Computed values

fluorite-type LuH2(1 1 1) surface (Fm-3m, No. 225), 14.5 Å film by r2SCAN+D3(BJ) → D(E) averaged from about 0.2 eV below to about 0.2 eV above E_F 0.147 states/eV per atom
Ba2ZrPbO6 (Fm-3m), neutral Pb-on-Ba antisite, 40-atom cell, from the pure elements by rev-vdW-DF2 (remark: doubtful: it includes the strain energy of another functional's geometry) → E_f 4.40 eV
rutile-type IrO2(1 0 0) surface, 17.9 Å film by DFT-PBEsol → WF 6.09 eV
orthorhombic LiC6 (Cmmm, No. 65), B substituting for C (BC), 1 in 24 by MACE-MPA-0 (machine-learned potential) → substitutional energy -0.60 eV
rhombohedral ordered In0.5Ga0.5S0.5Se0.5 (R3m, No. 160) by DFT (LDA) → m_e* 0.10 m_0
monoclinic Hf5C2N3 (C2/m, No. 12), O substituting for N (ON) (site 2 of 2), 1 in 9 by rSCAN (remark: doubtful: it includes the strain energy of another functional's geometry) → substitutional energy -1.54 eV
anatase-type ZrO2 (I41/amd, No. 141), La substituting for Zr (LaZr), 1 in 18 by r2SCAN+D3(BJ)-ATM → calculated largest E_g near the Fermi energy 4.132 eV, calculated HOMO-LUMO gap 0.000 eV [lab value: undoped ZrO2 (phase not stated): band gap = 5.7 eV (approximate)]
cubic Fe2RhCo (Fm-3m, No. 225) by DFT-PBEsol → elastic tensor component C12 192.4 GPa, elastic tensor component C44 122.8 GPa, largest atomic spin magnetic moment 2.923 μ_B, VRH Poisson's ratio 0.339, polycrystalline longitudinal sound velocity 5.913 km/s, transverse elastic wave velocity in the polycrystal 2.918 km/s
CdS (P-3m1), Zn substituting for Cd, 1 in 18 by DFT-r2SCAN → calculated largest E_g near the Fermi energy 1.149 eV, calculated HOMO-LUMO gap 1.149 eV [lab value: undoped CdS (P63mc): band gap = 2.58 eV (at 1.3 K)]
hexagonal HfSi(10-10) surface (P63/mmc, No. 194), 15.9 Å film by MS2 → WF 4.45 eV
BiSbTe3 (R3m), sheet, 1 layer by PET-OMAD-S+D3(BJ) (machine-learned potential) → energy of cleavage 0.75 J/m²
orthorhombic TiSi(1 0 0) surface (Cmmm, No. 65), 7.2 Å film by DFT-r2SCAN → WF 3.87 eV